Crystal & Symmetry & Case & Theory & Remark & Result & experimental value \\
\hline
cubic SrTiO$_{3}$ & Pm$\bar{3}$m, No. 221 & +4.5% biaxial strain in the (001) plane & r²SCAN+D3(BJ) & - & volume per atom 12.6 Å³ per atom & unstrained SrTiO3 (Pm-3m): volume = 11.91 Å³/atom (diffraction) \\
cubic perovskite SrCoO$_{3}$ & - & - & DFT-PBEsol & - & net magnetization 0.51 μB/atom & net moment = 0.5 μB/atom (on a bulk sample) \\
Ti$_{2}$TaVC$_{4}$ & C2/m, No. 12 & -1.5% biaxial strain in the (001) plane & DFT-PBE & - & calculated E$_{gap}$ 0.00 eV & - \\
10H-ZnS & P63mc & - & Stillinger-Weber (force field) & - & volume per atom 19.7 Å³ per atom & volume = 19.76 Å³/atom (10-layer polytype, diffraction) \\
CrOCl & - & ultrathin sheet & optB86b-vdW & - & E$_{vac}$ − E$_{VBM}$ 5.73 eV & - \\
Mo4SSe3Te4 & P3m1 & - & PET-OMat-S+D3(BJ) (machine-learned potential) & - & heat of formation -0.49 eV per atom & - \\
NaBiRu$_{2}$O$_{6}$ & R3, No. 146 & - & DFT-PBE & doubtful & maximum atom-resolved spin moment 1.345 Bohr magnetons & - \\
alpha-SnO & P4/nmm, No. 129 & - & r²SCAN+rVV10 & - & density of states within about 0.2 eV of the Fermi energy 0.026 states/eV per atom & - \\
TiAl$_{2}$ & Fm$\bar{3}$m, No. 225 & - & DFT-r2SCAN & without LO-TO splitting & ω$_{max}$(Γ) 326 cm-1 & - \\
ordered In$_{0.75}$Ga$_{0.25}$N & Pm, No. 6 & -1.5% biaxial strain in the (001) plane & DFT (LDA) & - & volume per atom 13.7 Å³ per atom & - \\
LaYO$_{3}$ & P3m1, No. 156 & +3% uniaxial strain along [11-20], other dimensions held & DFT-PBEsol & without LO-TO splitting & ω$_{max}$(Γ) 485 cm-1 & - \\
Nd$_{2}$CuO$_{4}$ & I4/mmm, No. 139 & - & DFT-PBE & - & maximum atom-resolved spin moment 2.885 Bohr magnetons & ordered moment = 1.3 μB (for Nd, 0.4 K, neutron diffraction) \\
ordered Sn$_{0.25}$Si$_{1.25}$Ge$_{0.5}$C & Pmm2, No. 25 & - & AM05 & - & calculated E$_{gap}$ 0.00 eV & - \\
wurtzite CdSe & P6$_{3}$mc, No. 186 & - & Stillinger-Weber (force field) & - & volume per atom 27.7 Å³ per atom & volume = 28.05 Å³/atom (diffraction) \\
CoPdGe2 & Pmn21 & -1.5% uniaxial strain along [100] & rSCAN & - & density of states within about 0.2 eV of the Fermi energy 0.353 states/eV per atom; energy relative to the unstrained structure 0.800 meV atom⁻¹; uniaxial normal stress (compression negative) -0.994 GPa & - \\
A15 V3Pb & Pm-3n & - & SevenNet-0 (machine-learned potential) & - & heat of formation 0.26 eV per atom & - \\
ordered MgS$_{0.5}$Se$_{0.5}$ & R3m, No. 160 & - & vdW-DF-cx & - & calculated direct band gap 2.820 eV & - \\
ordered W$_{0.75}$Mo$_{0.25}$O$_{3}$ & I4mm, No. 107 & -3% biaxial strain in the (001) plane & PW91 & doubtful: the gap is so narrow that the bands may be inverted & harmonic average of the effective mass of holes over crystal directions 1.514 mₑ & - \\
TaNbAsP & Imm2 & - & DFT-PBEsol & - & volume per atom 16.3 Å³ per atom & - \\
La2Ti2O7 & Cmc21 & +3.6% shear strain between [010] and [100] & DFT-r2SCAN & doubtful & harmonic average of the effective mass of holes over crystal directions 4.146 mₑ & - \\
hexagonal FeSe & P6$_{3}$/mmc, No. 194 & -1.5% biaxial strain in the (0001) plane & DFT-PBE & - & density of states within about 0.2 eV of the Fermi energy 1.137 states/eV per atom; mean Fermi speed 2.841 10⁵ m/s; spin polarization ratio near the Fermi energy -44.31 %; maximum atom-resolved spin moment 2.200 Bohr magnetons; energy relative to the unstrained structure 3.837 meV atom⁻¹; mean biaxial stress (tension positive) -2.442 GPa & - \\
CoNiCu & I4mm & - & LAK & doubtful: it includes the strain energy of another functional's geometry & heat of formation 0.08 eV per atom & - \\
ScLiSTe & Pmm2 & - & DFT-PBEsol & - & lowest optical-branch frequency at the BZ center (negative for an imaginary mode) 76.08 cm-1 & - \\
SnSiO4 & C2/m & -2% biaxial strain in the (100) plane & DFT-PBEsol & - & a 12.15 angstrom; unit cell dimension b 5.689 angstrom; cell length c 7.969 angstrom; ρ$_{calc}$ 3.124 g cm⁻³; mean nearest-neighbour distance 1.694 angstrom; min. Sn–1NN distance 1.914 angstrom & - \\
ReFePt$_{2}$ & Pmmm, No. 47 & - & DFT-PBE & not the ground state & heat of formation -0.07 eV per atom & - \\
IrCo & R$\bar{3}$m, No. 166 & +2.4% uniaxial strain along [0001], other dimensions held & MACE-MPA-0 (machine-learned potential) & - & energy relative to the unstrained structure 9.813 meV atom⁻¹; uniaxial normal stress (compression negative) 9.733 GPa & - \\
Pt2Ni2SiGe3 & Pm & - & MACE-MPA-0 (machine-learned potential) & - & lowest optical-branch frequency at the BZ center (negative for an imaginary mode) 69.11 cm-1 & - \\
K2PtI6 & Fm-3m & - & DFT-r2SCAN & - & calculated E$_{gap}$ 0.53 eV & K2PtI6 (P4/mnc): optical gap = 1.36 eV (powder) \\
wurtzite AlAs & P63mc & +3% biaxial strain in the (0001) plane, other dimensions held & CHGNet 0.3.0 (machine-learned potential) & without LO-TO splitting & ω$_{max}$(Γ) 213 cm-1 & unstrained AlAs (zinc blende, F-43m): highest zone-centre phonon = 363 cm⁻¹ (Raman) \\
ordered In$_{0.5}$Ga$_{0.5}$S & - & ultrathin sheet, -0.5% biaxial strain in its plane & DFT-HSE06 & - & calculated direct band gap 3.315 eV & - \\
rock-salt NaF & Fm-3m & +0.75% biaxial strain in the (111) plane & SCAN & - & calculated direct band gap 6.977 eV & unstrained NaF (Fm-3m): band gap = 11.5 eV \\
PdNi & C2/m & - & MEAM (force field) & - & volume per atom 13.1 Å³ per atom & - \\